We ran DFT (r2SCAN) on TiAl3-type Pd3In [I4/mmm] and found that its solar-weighted absorptance of a planar surface is 36 %, its LSPR quality factor −ε′/ε″ (λ = 633 nm) is 0.40, its reflectivity at 633 nm is 63 %, its daylight transmittance at a film thickness of 10 nm is 25 %, its 633 nm reflectivity contrast between light polarizations is 5 points and its intermediate-to-maximum principal plasma frequency ratio is 0.86.
When InCrO3 [Pnma] is calculated with r²SCAN+U, the mean atomic volume is 10.5 Å³ per atom.
When orthorhombic LaYAu2 [Amm2] is calculated with DFT (r2SCAN), the electrical resistivity due to phonon scattering at 300 K along the least resistive direction is 28.32 μΩ-cm, the electrical resistivity anisotropy ratio (max/min) is 1.37, the Ziman resistivity ρ_e-ph at T = 77 K (r²SCAN) is 6.74 μΩ-cm, the temperature coefficient of the phonon-limited resistivity at 300 K in r2SCAN is 0.343 % per K, the Drude relaxation time at 300 K (r2SCAN) is 11.7 fs and the plasma energy ħω_p (r2SCAN) is 3.62 eV.
When orthorhombic barium chloroiodide (BaICl) [Pnma] is calculated with r²SCAN+rVV10 (remark: without LO-TO splitting), the top zone-centre optical mode is 177 cm^-1.
When rhombohedral sodium trioxovanadate(V) (NaVO3) [R3c] is calculated with GW (G₀W₀@r²SCAN), the calculated band gap is 3.76 eV. In experiments on NaVO3 (C2/c), the band gap is 3.1 eV (powder, 295 K, diffuse reflectance).
We ran DFT (r2SCAN) on orthorhombic Y3Rh3Ga8 [Immm] and found that its current spin polarization P (majority minus minority) is 0.0 %, its lowest plasma frequency ω_p along any direction is 2.27 eV, its largest plasma energy ħω_p along any direction is 3.49 eV, its ρλ is 20.7 10⁻¹⁶ Ω m², its resistivity times electron mean free path along the axis where the product is smallest is 16.6 10⁻¹⁶ Ω m² and its ρλ along the worst axis is 30.8 10⁻¹⁶ Ω m².
We ran an independent-particle absorption spectrum (r²SCAN, shifted to HSE06's gap) on monoclinic Ba2MgMoN4 [P21] and found that its Δn(589 nm) is 0.048, its 589 nm refractive index is 2.45 and its calculated offset of the absorption edge above E_g is 0.07 eV.
We ran AMSET without the carriers' screening of phonons (r²SCAN's bands fitted to HSE06's, with spin-orbit coupling) on GeP2 [Pmc21] (temperature: 300, bands: hse06, carriers: holes, doping: 19) and found that its hole POP scattering rate at 300 K (undoped crystal) is 9.6 per ps and its Seebeck coefficient calculated with AMSET at 300 K and a hole concentration of 10¹⁹ cm⁻³ is 412 μV K⁻¹.